Calculated properties

PbTiO₃ (I4/mcm) / PET-OMAD-S (machine-learned potential) / average volume per atom 12.0 Å³ per atom; vs observed: PbTiO3 (P4mm): volume = 12.68 Å³/atom (298 K, diffraction)
PbCl₂, two-dimensional (2D) nanosheet, uniaxial strain of -0.5% parallel to the shortest primitive vector / RPBE / VBM depth below vacuum 7.37 eV
HfS₂, two-dimensional (2D) nanosheet / LDA / lowest zone-center optical phonon frequency (negative if imaginary) 155.0 1/cm
SiO2 (P6222), +2% uniaxial strain along [0001] / r²SCAN / conduction-band effective mass 0.52 m_0; vs observed: SiO2 (amorphous): electron mass = 0.5 m_e (film, tunnelling effective mass, thermally grown thin oxide, Fowler-Nordheim tunnelling)